Simulation summary

Measurements on ZrC (Fm-3m) find a volume of 12.98 Å³/atom (298 K, diffraction). When cubic zirconium carbide is calculated with PET-OMAD-S (machine-learned potential), the average volume per atom is 13 Å3/atom. Measurements on unstrained VO2 (Pnma) find a volume of 11.21 Å³/atom (diffraction). When paramontroseite vanadium dioxide (-2.4% biaxial strain in the (010) plane) is calculated with HSE12s, the average volume per atom is 10 Å3/atom. When SmRh3C (Pm-3m) is calculated with GGA-PBEsol, the average volume per atom is 14 Å3/atom. When MgAl2O4 (Fd-3m) is measured, the volume is 9.87 Å³/atom (diffraction). We ran MACE-MPA-0 (machine-learned potential) on normal spinel magnesium aluminate and found that its average volume per atom is 10 Å3/atom. We ran GGA-PBEsol on InPtMg (F-43m) and found that its average volume per atom is 21 Å3/atom. When Fe5W3 (P4/mmm) (at 4.5 GPa) is calculated with r²SCAN, the average volume per atom is 13 Å3/atom. When unstrained PbS (Fm-3m) is measured, the volume is 26.15 Å³/atom (diffraction). We ran r2SCAN0 on galena (lead sulfide) (Fm-3m) (+2% biaxial strain in the (111) plane) and found that its average volume per atom is 27 Å3/atom. Measurements on GeSe (Pnma) find a volume of 22.91 Å³/atom (diffraction). When GeSe (germanium selenide) (R-3m) is calculated with BEEF-vdW (remark: doubtful: it relaxed to a cell whose proportions differ from the given one's by over 8%), the average volume per atom is 27 Å3/atom. When La2Zr2O5Te2 (I4/mmm) (at 9 GPa) is calculated with HSE, the average volume per atom is 19 Å3/atom. When SnLa2BaO6 (R3) (-1.5% uniaxial strain along [0001]) is calculated with r2SCAN+SOC, the average volume per atom is 17 Å3/atom. We ran vdW-DF3-opt1 on ordered Ca3Si0.5Ge0.5O (Imm2) and found that its average volume per atom is 20 Å3/atom. When AlAsSiSe (P3m1) (+1% uniaxial strain along [11-20]) is calculated with HSE06+D3, the average volume per atom is 24 Å3/atom. When GaZnNi (Amm2) is calculated with r²SCAN, the average volume per atom is 15 Å3/atom. When In3AlGaBAs6 (Cm) is calculated with r2SCAN+D3(BJ), the average volume per atom is 23 Å3/atom. When Al5IrLa (P4/mmm) is calculated with SCAN+rVV10, the average volume per atom is 19 Å3/atom. In the lab, InSb (F-43m) shows a volume of 33.85 Å³/atom (diffraction). When zinc-blende indium antimonide is calculated with LDA, the average volume per atom is 34 Å3/atom. When Ta2SiC (P63/mmc) is calculated with GGA-PBEsol, the average volume per atom is 14 Å3/atom. When Au2TiAl (Fm-3m) is calculated with r²SCAN, the average volume per atom is 16 Å3/atom. When ordered Sr0.5Ca0.5RuSi0.25Ge0.75 (I4mm) (+1.6% biaxial strain in the (001) plane) is calculated with GGA-PBEsol, the average volume per atom is 22 Å3/atom. When Al5CuNi2 (Pm) is calculated with r²SCAN, the average volume per atom is 13 Å3/atom. When AuSBr (P-1) is calculated with LDA (remark: doubtful: it relaxed to a cell whose proportions differ from the given one's by over 8%), the average volume per atom is 22 Å3/atom. When Zn3Hg3S4Se2 (P3m1) is calculated with Stillinger-Weber (force field), the average volume per atom is 23 Å3/atom. We ran vdW-DF2 on TaLa2KS4O2 (P-1) and found that its average volume per atom is 24 Å3/atom. We ran SevenNet-l3i5 (machine-learned potential) on Bi2ZnF8 (C2/m) and found that its average volume per atom is 15 Å3/atom. When Hf2Zr2C (P-3m1) is calculated with HSE, the average volume per atom is 19 Å3/atom. When CaMg5P4 (P-3m1) (+1.6% biaxial strain in the (0001) plane) is calculated with HSE, the average volume per atom is 21 Å3/atom. In the lab, unstrained AuScGe (P63mc) shows a volume of 18.34 Å³/atom (diffraction). We ran PET-OMAD-S (machine-learned potential) on AuScGe (F-43m) (+1.6% uniaxial strain along [111]) and found that its average volume per atom is 20 Å3/atom. When Cd3HgZn2Te5Se (Cm) is calculated with PET-OMat-S (machine-learned potential), the average volume per atom is 33 Å3/atom. When ordered Sn0.25Ge0.75 (R-3m) is calculated with AM05, the average volume per atom is 26 Å3/atom. When ScCaB4 (P6/mmm) is calculated with rev-vdW-DF2, the average volume per atom is 11 Å3/atom. We ran r²SCAN on InGaAl2N4 (Amm2) and found that its average volume per atom is 12 Å3/atom. We ran GGA-PBEsol on Pb6CdSe7 (I4/mmm) and found that its average volume per atom is 28 Å3/atom.